Task: estimate the DFT-PBE result for a sheet of Bi2Br2ClI3.
Answer: theoretical direct gap E_g,dir 2.758 eV

Q: What does RPBE give for tetragonal TaVO5 (I4mm) (remark: doubtful: the gap is so narrow that the bands may be crossed or inverted)?
A: The theoretical direct gap E_g,dir is 0.121 eV.

Task: estimate the HSE06@PBE result for trigonal InGaSSe (P3m1) (+3.6% biaxial strain in the (0001) plane, other dimensions held).
Answer: theoretical direct gap E_g,dir 0.329 eV

In experiments on unstrained Cd4HgTe5 (alloy, F-43m), the band gap is 1.05 eV (300 K, optical transmission).
Q: What does DFT-r2SCAN give for Cd4HgTe5 (Imm2) (+1.5% uniaxial strain along [100], other dimensions held)?
A: The theoretical direct gap E_g,dir is 0.702 eV.

Task: estimate the PBE+D4 result for monoclinic In4AlGaN6 (Cm).
Answer: theoretical direct gap E_g,dir 0.470 eV

Task: estimate the DFT-PBE result for orthorhombic TaNbO5 (Pmc2_1) (-1.5% biaxial strain in the (010) plane).
Answer: theoretical direct gap E_g,dir 2.781 eV

Q: What does PBE0@PBE give for a sheet of aurous bromide?
A: The theoretical direct gap E_g,dir is 3.779 eV.

Q: What does rSCAN give for LuAlO3 (Cm)?
A: The theoretical direct gap E_g,dir is 2.859 eV.

Task: estimate the HSE06@PBE result for orthorhombic InAl2P2As (Imm2).
Answer: theoretical direct gap E_g,dir 1.875 eV

Q: What does GFN1-xTB (tight binding) give for tetragonal ordered Si0.5Ge0.5 (I-4m2)?
A: The theoretical direct gap E_g,dir is 0.412 eV.

Q: What does DFT-PBEsol give for monoclinic Pb2ZrGeN4 (Cm) (-3% biaxial strain in the (100) plane, other dimensions held)?
A: The theoretical direct gap E_g,dir is 2.050 eV.

Q: What does PBEsol0 give for tetragonal silicon(IV) sulfide (I-42d) (+0.75% biaxial strain in the (001) plane)?
A: The theoretical direct gap E_g,dir is 4.516 eV.

Q: What does HSE06@PBE give for tetragonal LuYAl2O6 (P4/mmm) (at 3 GPa)?
A: The theoretical direct gap E_g,dir is 5.527 eV.

Q: What does DFT-PBE give for Ta2S5 (Pbam)?
A: The theoretical direct gap E_g,dir is 0.572 eV.

Q: What does HSE03 give for a sheet of ordered W0.5Mo0.5Se2 (+2% biaxial strain in its plane)?
A: The theoretical direct gap E_g,dir is 1.727 eV.

Task: estimate the DFT (LDA) result for monoclinic Ga3Al2P4As (Cm) (+2% uniaxial strain along [001]).
Answer: theoretical direct gap E_g,dir 1.569 eV